DFT results

MACE-MPA-0 (machine-learned potential) run on V3Fe3Ga2C2 (space group P-4m2, tetragonal) finished: elastic constant C44 = 70.36 GPa
DFT-PBEsol run on 24R-SiC (space group R3m, rhombohedral), (0001) plane strained biaxially by +1%, remaining dimensions unchanged finished: hole mass (harmonic mean over directions) = 0.611 m_e, energy relative to the unstrained cell = 3.780 meV/atom, mean in-plane stress, positive in tension = 5.807 GPa [measured: unstrained SiC (4H, P63mc): hole mass = 1 m_e (density-of-states)]
WC run on GaAlPAs (space group Pmm2), -2.4% uniaxial strain along [010] finished: hole mass (harmonic mean over directions) = 0.209 m_e
DFT-PBE run on Ga2Al3As4P (space group R3m) finished: mean electron mass = 0.09 electron masses
DFT-PBE run on Mg4AlNbO8 (space group I-4, tetragonal) finished: lattice constant a = 7.210 Å, lattice constant c = 6.943 Å, density = 3.175 g/cm³, mean distance to the nearest neighbour = 1.863 Å, shortest distance from Nb to its first shell of neighbours = 1.861 Å, longest distance from Nb to its first shell of neighbours = 1.861 Å
DFT-PBE run on ZnGeN2 (space group P3m1, trigonal), (10-10) plane strained biaxially by +2.4%, remaining dimensions unchanged (remark: doubtful: the gap is so narrow that the bands may be crossed or inverted) finished: calculated smallest direct gap = 0.021 eV [measured: unstrained ZnGeN2 (Pna21): band gap = 3.2 eV (powder, diffuse reflectance at room temperature)]
DFT-PBE run on PdSe2 (space group Pa-3, cubic), +0.8% equibiaxial strain in (111) finished: density of states within about 0.4 eV of the Fermi level = 0.569 states/eV per atom, energy relative to the unstrained cell = 0.719 meV/atom, mean in-plane stress, positive in tension = 0.837 GPa
MACE-MPA-0 (machine-learned potential) run on CuZnSn2O6 (space group R3) finished: energy of formation = -1.5 eV per atom